| formula | symmetry | system | method | remark | result | experiment |
|---|---|---|---|---|---|---|
| monoclinic Co₃Ge₂O₅Cl₄ | #8 | - | r2SCAN+U+rVV10 | the magnetic order is undecided | magnetic moment per atom 0.64 μB per atom | - |
| tetragonal CdCa₁₁O₁₂ | #123 | - | r2SCAN | - | shear modulus μ 80 GPa; Young modulus 195 GPa | - |
| A-type Pm₂O₃ | - | - | r2SCAN | - | density ρ 7.48 g cm⁻³; energy relative to competing phases 12 meV/atom | density 7.49 g/cm³ (A-form (hexagonal)) |
| monoclinic CuAsF₆ | #12 | - | r2SCAN | - | magnetic moment per atom 0.00 μB per atom | - |
| trigonal Sc₃₆NaAs₃₂Te₈ | #156 | - | r2SCAN+rVV10 | - | formation energy from the elements -1.53 eV per atom | - |
| monoclinic Mg₅Sr₇Si₈O₂₈ | #8 | - | MS2 | - | density ρ 3.60 g cm⁻³ | - |
| tetragonal Ti₂YCsO₆ | #123 | - | r2SCAN+rVV10 | - | average surface energy of the equilibrium crystal shape 0.70 J/m^2; Wulff area ratio A_{hkl}/A_total for the dominant form 51 %; flatness of the crystal's equilibrium form 2.08; Wulff shape elongation 1; Wulff crystal sphericity 0.84; formation energy E_f of 5 nm NPs -3.269 eV per atom | - |
| orthorhombic Au₆Hf₁₁N₆ | #59 | - | r2SCAN | - | density ρ 15.28 g cm⁻³; energy relative to competing phases 30 meV/atom; cohesive energy 6.45 eV per atom; electronic DOS g(E_F) 0.32 per eV per atom | - |
| orthorhombic ZnZr₅Sb₂ | #63 | - | r2SCAN+rVV10 | - | average energy of a set of vacancies 2.11 eV | - |
| triclinic Zr₃Hf₄PdO₁₆ | #1 | - | r2SCAN | - | magnetic moment per atom 0.00 μB per atom | - |
| orthorhombic Th₂MnN₃ | #71 | (110) slab | r2SCAN+rVV10 | - | surface energy γ 1.66 J/m^2 | - |
| cubic Ac₂Ce₂O₇ | #227 | (110) slab | r2SCAN+rVV10 | - | surface energy γ 1.17 J/m^2 | - |
| monoclinic KSr₂Y₂Ge₂O₁₂As | #11 | - | HSE06 | - | formation energy from the elements -2.46 eV per atom | - |
| Sr2MnTiO6 | P4/mmm | - | r2SCAN | - | cell volume per atom 11.4 Å³/atom | - |
| cubic Mo₂MgO₇ | #205 | - | r2SCAN | - | cell volume per atom 17.8 Å³/atom | Mo2MgO7 (P21/c): volume 15.68 Å³/atom (diffraction) |
| tetragonal BeLa₂SrN₃ | #123 | - | PBEsol | - | formation energy from the elements -1.09 eV per atom | - |
| monoclinic ordered Sr₂Zr₁.₅Ti₁.₅O₈ | #5 | - | r2SCAN | - | formation energy from the elements -3.50 eV per atom | - |
| Cr5O12 | P213 | - | r2SCAN+U | - | cell volume per atom 15.2 Å³/atom | - |
| orthorhombic RhCoSi | #62 | - | r2SCAN | - | maximum atomic magnetic moment μ_max 1.15 μ_B; μ_0M 0.45 T; abs(P(E_F)) 62 %; energy change from FM to the most stable non-FM ordering 16 meV per magnetic atom | - |
| monoclinic Sc₇GaAs₈O₃₂ | #12 | - | r2SCAN | - | magnetic moment per atom 0.00 μB per atom | - |
| tetragonal In₂ZnSiAs₄ | #82 | - | r2SCAN | - | shear modulus μ 37 GPa; Young modulus 93 GPa | - |
| monoclinic ordered K₀.₅Na₀.₅LaVO₄ | #11 | - | r2SCAN | - | cell volume per atom 13.3 Å³/atom | - |
| tetragonal Al₂CuLiSe₄ | #82 | - | r2SCAN+rVV10 | - | B_0 57 GPa | - |
| trigonal Mg₂CaN₂ | #164 | - | DD-r2SCANH | - | theoretical energy band gap 3.96 eV | band gap 3.2 eV (trigonal P-3m1, powder, 300 K, diffuse reflectance) |